{"compound": "Co₁₂Lu₂P₇", "space_group": "P-6, no. 174", "method": "PBE", "total magnetic moment per atom [μB per atom]": 0.23, "experiment": "saturation moment per atom 0.19 μB"}
{"compound": "orthorhombic GeS", "space_group": "Pnma", "system": "-2% uniaxial strain along [001]", "method": "GLLB-SC", "remark": "doubtful: the k-points may have missed a band edge, or a crossing of bands", "mh* (harmonic average over directions) [m₀]": 0.505, "experiment": "unstrained GeS (orthorhombic layered, Pnma): hole mass 1.59 m_e (along b, 77 K, ARPES)"}
{"compound": "Cl₆CuGaK₂", "space_group": "Fm-3m, no. 225", "method": "PBE+D4", "remark": "doubtful: it includes the strain energy of another functional's geometry", "E_form [eV per atom]": -1.41}
{"compound": "CoFe₂Ni", "space_group": "P4/mmm, no. 123", "method": "MEAM (force field)", "remark": "without LO-TO splitting", "top zone-centre optical mode [cm^-1]": 282}